Computed values

Calculations on BaAl2HfO6 (P4/mmm) with PET-OMAD-S (machine-learned potential) yield a volume per atom of 10.4 Å³ per atom. With SevenNet-0 (machine-learned potential), we obtain for CeSb (Fm-3m) a volume per atom of 32.4 Å³ per atom. With SevenNet-l3i5 (machine-learned potential), we obtain for Cd3Se2Te (Imm2) a volume per atom of 31.9 Å³ per atom. With PET-OMat-S (machine-learned potential), we obtain for Mn3Al (I4/mmm) a volume per atom of 12.5 Å³ per atom. With GGA-PBEsol, we obtain for PbHgSe2 (R-3m) a volume per atom of 25.5 Å³ per atom. Calculations on InGaAs2 (Cm) (-3% biaxial strain in the (001) plane) with PET-MAD-S 1.6 (machine-learned potential) yield a volume per atom of 24.5 Å³ per atom. With GGA-PBE, we obtain for TiOBr2 (P4/mmm) a volume per atom of 25.0 Å³ per atom. Calculations on Lu2Ru3Fe3Si4 (P2/m) with GGA-PBEsol yield a volume per atom of 14.4 Å³ per atom. Calculations on SrCd (Pm-3m) with GGA-PBE yield a volume per atom of 33.6 Å³ per atom. In experiments on it, the volume is 32.07 Å³/atom (diffraction). With r²SCAN, we obtain for body-centered tetragonal Sn (I4/mmm) a volume per atom of 27.3 Å³ per atom. When it is measured, the volume is 29.51 Å³/atom (diffraction). With GGA-PBE, we obtain for CuAlO2 (P3m1) a volume per atom of 11.4 Å³ per atom. In the lab, CuAlO2 (R-3m) shows a volume of 10.04 Å³/atom (diffraction). Calculations on SnBi2Te4 (I-4m2) (P = 3 GPa) with PET-OMAD-S (machine-learned potential) yield a volume per atom of 31.8 Å³ per atom. Calculations on ordered InSe0.25S0.75 (P-3m1) (P-3m1 ordering, 17% unlike pairs) with PBE+D3(BJ) yield a volume per atom of 26.9 Å³ per atom. Calculations on cubic SnTe (under biaxial strain of -2% in the (110) plane) with GGA-PBEsol yield a volume per atom of 30.1 Å³ per atom. When unstrained SnTe (Fm-3m) is measured, the volume is 31.55 Å³/atom (diffraction). Calculations on GaBNAs (P3m1) with GGA-PBEsol yield a volume per atom of 12.7 Å³ per atom. Calculations on Ta2CrN3 (P-6m2) (P = 4 GPa) with r²SCAN (remark: doubtful) yield a volume per atom of 9.9 Å³ per atom. Calculations on InGa2P3 (Imm2) with r²SCAN yield a volume per atom of 21.9 Å³ per atom. With PET-OMAD-S (machine-learned potential), we obtain for ordered Ga0.125Al0.875 (P4/mmm) a volume per atom of 16.2 Å³ per atom. With GFN1-xTB (tight binding), we obtain for W3SnS5Se3 (P3m1) (under uniaxial strain of -1.5% in the [11-20] direction) (remark: doubtful: it relaxed to a cell whose proportions differ from the given one's by over 8%) a volume per atom of 17.7 Å³ per atom. Calculations on Ag2ClF (P4/mmm) with r²SCAN yield a volume per atom of 18.1 Å³ per atom. With EAM (force field), we obtain for WMoCo6 (P-6m2) (-0.8% biaxial strain in the (11-20) plane) a volume per atom of 12.7 Å³ per atom. Calculations on FePt2Ni9 (P4/mmm) (under biaxial strain of +1% in the (110) plane) with CHGNet 0.3.0 (machine-learned potential) yield a volume per atom of 11.8 Å³ per atom. With PET-MAD-S 1.6 (machine-learned potential), we obtain for Al7P2As5 (R3m) (+0.5% biaxial strain in the (0001) plane) a volume per atom of 22.4 Å³ per atom. Calculations on orthorhombic TaNi3 (under uniaxial strain of -2.4% in the [001] direction) with EAM (force field) yield a volume per atom of 11.8 Å³ per atom. Experiment gives unstrained TaNi3 (Pmmn) a volume of 12.34 Å³/atom (diffraction). Calculations on Zn6S5Se (P3m1) (under biaxial strain of -1.5% in the (0001) plane) with PET-OMat-S (machine-learned potential) yield a volume per atom of 20.3 Å³ per atom. With PET-OMat-S (machine-learned potential), we obtain for GeC (I-4m2) a volume per atom of 12.5 Å³ per atom. With GGA-PBEsol, we obtain for orthorhombic CaTiO3 (Pnma) (+0.5% uniaxial strain along [001]) a volume per atom of 11.0 Å³ per atom. Experimentally, unstrained CaTiO3 (Pnma) has a volume of 11.18 Å³/atom (diffraction). With DFT-LDA, we obtain for Ni3Sb (P63/mmc) (under biaxial strain of +1.5% in the (0001) plane) a volume per atom of 12.4 Å³ per atom. In experiments on unstrained Ni3Sb (Pmmn), the volume is 13.02 Å³/atom (diffraction). Calculations on ErNbC2 (R-3m) with GGA-PBEsol yield a volume per atom of 12.4 Å³ per atom. Calculations on Sc2InAlN4 (Cmmm) (under uniaxial strain of +1% in the [100] direction) with LAK yield a volume per atom of 11.3 Å³ per atom. With PET-OMat-S (machine-learned potential), we obtain for Li3CuB4C4 (P2/m) a volume per atom of 8.0 Å³ per atom. With GGA-PBEsol, we obtain for ZrFe4Al8 (I4/mmm) (spins alternating (101) planes) a volume per atom of 13.6 Å³ per atom.